DFT results

MgZn2Te3 (P3m1); PBEsol; average volume per atom: 30 Å^3/atom
HfSSe (R3m, No. 160); PBE+D3(BJ); average volume per atom: 23 Å^3/atom
Co2NiSi6 (I4/mmm); r2SCAN; average volume per atom: 13 Å^3/atom
PdSe2 (Pa-3); PBE; average volume per atom: 21 Å^3/atom [measured: PdSe2 (Pbca): volume = 21.20 Å³/atom (diffraction)]